Calculated properties

With r2SCAN, we obtain for orthorhombic Hf3 Th2 (Cmcm) an incompressibility of 73 GPa.
Calculations on tetragonal Ga7 In1 Mg4 Te16 (P-4) with r2SCAN yield an incompressibility of 31 GPa.
Calculations on orthorhombic F2 Hf1 O4 Si1 Zn1 (Pna21) with r2SCAN yield an incompressibility of 104 GPa.
Calculations on monoclinic Mn5 Si16 V3 (C2/m) with r2SCAN yield an incompressibility of 199 GPa.
In experiments on PbCO3 (Pnma), the bulk modulus is 63 GPa (powder, high-pressure X-ray diffraction). Calculations on cerussite (PbCO3) (Pnma) with r2SCAN yield an incompressibility of 66 GPa.
Calculations on tetragonal Cd1 Ge1 In2 N4 (P-42m) with r2SCAN+rVV10 yield an incompressibility of 154 GPa.
With r2SCAN+rVV10, we obtain for Ca2SeS (P3m1) an incompressibility of 58 GPa.
Calculations on tetragonal Re1 Si4 W1 (P4/mmm) with r2SCAN yield an incompressibility of 239 GPa.
Calculations on orthorhombic Ni1 Pb3 Rh1 (Pnma) with PBEsol yield an incompressibility of 91 GPa.
Calculations on orthorhombic Ca4 Ni3 O10 (Pbca) with r2SCAN yield an incompressibility of 162 GPa.
With r2SCAN, we obtain for tetragonal Al4 Ge3 Ru8 Si3 (P4mm) an incompressibility of 208 GPa.
With r2SCAN+rVV10, we obtain for tetragonal Cs1 Hf10 Te4 (P4/mmm) an incompressibility of 49 GPa.